## ordered SrSe0.25Te0.75 (Cmmm)
LDA results
E_f: -1.85 eV/atom

## hexagonal MoP, +1.5% biaxial strain parallel to (11-20)
rSCAN results
DOS near EF (about ±0.2 eV): 0.386 states/eV per atom
⟨vF⟩: 6.257 10⁵ m/s

## ordered Mg0.5Cd0.5GeBiAs (C2)
LDA results
mixing energy relative to MgCdGe2As4 and MgCdGe2Bi4 in the I-4 structure: 30.11 meV per atom

## Pb2VO4 (I4/mmm), constrained to the Ba2VO4 lattice
GGA-PBEsol results
remark: without LO-TO splitting
maximum zone-center phonon frequency (no LO-TO splitting): 444 cm⁻¹

## MnCo4InGa2 (Pmmm)
GGA-PBEsol results
net magnetic moment μ: 0.60 μB per atom

## AlIn2Se2S2 (C2/m)
mBEEF results
DOS near EF (about ±0.2 eV): 0.235 states/eV per atom

## VTe2 (P-3m1)
LDA results
remark: doubtful; without LO-TO splitting
maximum zone-center phonon frequency (no LO-TO splitting): 298 cm⁻¹

## AgInI4 (I-4), pressure: 3 GPa
r²SCAN results
lowest q = 0 optical phonon frequency ν_opt (minus sign if imaginary): 37.20 cm⁻¹

## Al6N5P (P31m), -1.2% biaxial strain in the (0001) plane
HSE results
calculated energy band gap: 4.49 eV

## Ta2WTi (Fm-3m), on the lattice of Ta2WCu
vdW-DF-cx results
DOS near EF (about ±0.2 eV): 1.341 states/eV per atom
⟨vF⟩: 5.006 10⁵ m/s

## Fe2CoNi3 (P2/m)
PBEsol+DMFT results
calculated energy band gap: 0.00 eV

## GdYO2F2 (C2/m)
r²SCAN results
remark: doubtful
CBM effective mass: 4.25 m₀

## RbSnH2 (C2)
GGA-PBEsol results
low-frequency dielectric constant: 6.3

## L12 FePt3 (Pm-3m), +3% strain applied along the [110] axis
HSE results
remark: not the ground state
average volume per atom: 14.9 Å³/atom
observed: unstrained FePt3 (Pm-3m): volume = 14.42 Å³/atom (diffraction)

## Si3C (P3m1), pressure: 9 GPa
HSE results
remark: doubtful: the cell's symmetry or starting geometry may have kept it from a lower structure
DOS near EF (about ±0.4 eV): 0.255 states/eV per atom

## LaNi2P2 (I4/mmm), +1% biaxial strain in the (001) plane
r²SCAN results
lattice strain Δd/d0 of the (001) planes: -1.330 %

## NbCoRuSi2 (I-4m2), on the lattice of NbCoNiSi2
r²SCAN results
average nearest-neighbour interatomic distance: 2.347 Å
⟨d⟩ from the Ru site to its 4 NNs: 2.238 Å

## Cs2PdH4 (P42/mnm), +2.4% strain applied along the [001] axis
GGA-PBEsol results
E_strain: 0.567 meV per atom
σ_uniaxial (tensile > 0): 0.327 GPa

## Cd5SnS5Te (P3m1)
optB88-vdW results
remark: without LO-TO splitting
maximum zone-center phonon frequency (no LO-TO splitting): 233 cm⁻¹

## Hf2In2N (R-3m), pressure: 12 GPa
HSE12 results
DOS near EF (about ±0.2 eV): 0.267 states/eV per atom

## Sc2ZrIn (P4/mmm), +2% biaxial (001) strain at constant perpendicular cell length
GGA-PBEsol results
lowest q = 0 optical phonon frequency ν_opt (minus sign if imaginary): 103.0 cm⁻¹

## stannite-type CuMn2InSe4, -2.25% biaxial (001) strain at constant perpendicular cell length
HSE results
calculated energy band gap: 2.02 eV

## TiMoCN (P-3m1)
HSE results
DOS near EF (about ±0.2 eV): 0.427 states/eV per atom

## NaLiSe2 (P-6m2)
LDA results
remark: without LO-TO splitting
maximum zone-center phonon frequency (no LO-TO splitting): 246 cm⁻¹

## InGaAlN3 (P63mc)
GGA-PBEsol results
remark: without LO-TO splitting
maximum zone-center phonon frequency (no LO-TO splitting): 772 cm⁻¹

## Pb2Sn2S3Se (R-3m), -4.5% uniaxial strain along [0001]
r2SCAN+rVV10 results
E_strain: 8.410 meV per atom
σ_uniaxial (tensile > 0): -2.182 GPa

## BaO (P63/mmc), starting prototype: wurtzite
GW (G₀W₀@PBEsol) results
calculated energy band gap: 3.36 eV
observed: BaO (Fm-3m): band gap = 4.2 eV (single crystal)

## Lu2S (P4/nmm)
LDA results
average volume per atom: 21.8 Å³/atom

## CaRuCdH6 (Cm)
GGA-PBEsol results
Hill shear modulus: 42.55 GPa
Young's modulus (Voigt–Reuss–Hill average): 107.0 GPa
Hill-averaged Poisson ratio: 0.257
aggregate compressional wave velocity VP: 4.996 km/s
isotropic aggregate VS: 2.857 km/s

## TiAgSn (F-43m)
GGA-PBEsol results
remark: not the ground state
lowest q = 0 optical phonon frequency ν_opt (minus sign if imaginary): 165.0 cm⁻¹

## Na2HOCl (P21/m)
mTASK results
CBM effective mass: 0.52 m₀

## TaWMo2As4 (Amm2)
PET-OMat-S (machine-learned potential) results
lowest q = 0 optical phonon frequency ν_opt (minus sign if imaginary): 79.78 cm⁻¹